## B1 SrS
GW (G0W0@PBEsol) results
calculated band-gap energy: 3.92 eV
expt.: band gap 4.1 eV